Compound	Symmetry	System	Functional	Remark	Result	experiment
Ca2AuP	Fm-3m, no. 225	-	DFT-HSE06	-	calculated smallest direct gap 0.638 eV	-
MgMoTeO6	P312	-	HSEsol	-	calculated smallest direct gap 1.930 eV; hole effective mass (harmonic mean over directions) 1.264 m_e	-
BeCN2	I-4m2	-	evGW0@PBEsol	-	calculated smallest direct gap 6.360 eV	-
In5P2As3	I-4m2	-	PBE0	-	calculated smallest direct gap 1.284 eV	In5P2As3 (alloy, F-43m): band gap = 0.79 eV (film, 77 K, photoluminescence)
BaRu2S4O2	C2	-	DFT-HSE06	doubtful	calculated smallest direct gap 0.542 eV	-
B3N2P	Imm2, no. 44	biaxially strained by +3.6% in the (100) plane	GW (G0W0 from HSE06)	-	calculated smallest direct gap 1.568 eV	-
α-cristobalite silicon(IV) oxide	-	biaxially strained by +1% in the (110) plane	DFT-HSE06	-	calculated smallest direct gap 7.353 eV; E_strained − E_unstrained 0.433 meV atom⁻¹; ⟨σ∥⟩ (tension positive) 0.454 GPa	unstrained SiO2 (P42/mnm): optical gap = 8.75 eV (single crystal, 290 K, optical absorption threshold)
GaAl2PAs2	I-4m2	-	r2SCAN+D3(BJ)	-	calculated smallest direct gap 1.860 eV	-
Ca4SiGe	R-3m, no. 166	-	DFT-PBEsol	-	calculated smallest direct gap 0.478 eV	-
CsRbNa2Ti2O6	Amm2	-	DFT-HSE06	-	calculated smallest direct gap 5.242 eV	-
LuC3O6H3	R3m, no. 160	-	DFT-HSE06	-	calculated smallest direct gap 5.810 eV	-
CdZn4S3Te2	R3m, no. 160	-	HSE12s	-	calculated smallest direct gap 1.333 eV	-
Ca4As2BrI	R-3m, no. 166	-	r2SCAN0	-	calculated smallest direct gap 3.351 eV	-
SrLaZnNbO6	P1	-	DFT-r2SCAN	doubtful	calculated smallest direct gap 3.727 eV	-
KRhO2	R-3m	-	DFT-PBEsol	-	calculated smallest direct gap 1.639 eV	-
Ga4BSb5	I-4	-	GLLB-SC	-	calculated smallest direct gap 0.660 eV	-
Mg2SSe	P3m1	-	GLLB-SC	-	calculated smallest direct gap 5.393 eV	-
MgHg3Se4	P-43m, no. 215	fixed MgHg3S4 cell	MGGAC	-	calculated smallest direct gap 1.384 eV	-
AgH3N3C3O3Cl	R3m, no. 160	-	AM05	-	calculated smallest direct gap 4.060 eV	-
BTaO4	F-43m, no. 216	-	HSEsol	-	calculated smallest direct gap 6.478 eV; G_Hill 40.28 GPa; Young's modulus (Voigt–Reuss–Hill average) 110.9 GPa; Poisson's ratio (Hill) 0.376; polycrystalline P-wave velocity 7.173 km s⁻¹; transverse sound velocity vt of the polycrystalline aggregate 3.196 km s⁻¹	-
In2SnF4	I4/mmm, no. 139	-	LDA (VWN)	-	calculated smallest direct gap 2.112 eV	-
Mg2Ga2S3Te2	P-3m1, no. 164	fixed Mg2Al2S3Te2 cell	DD-r2SCANH	-	calculated smallest direct gap 3.180 eV	-
ScAl3N4	R3m, no. 160	biaxially strained by +0.75% in the (0001) plane	HSEsol	-	calculated smallest direct gap 4.372 eV	-
t-zirconium(IV) oxide	-	-	DFT-PBEsol	-	calculated smallest direct gap 4.095 eV	ZrO2 (tetragonal, P42/nmc): smallest direct gap = 5.87 eV (film, nanostructure, 5 nm layers in Al2O3 nanolaminate, Al2O3 absorption subtracted, optical transmission and reflection)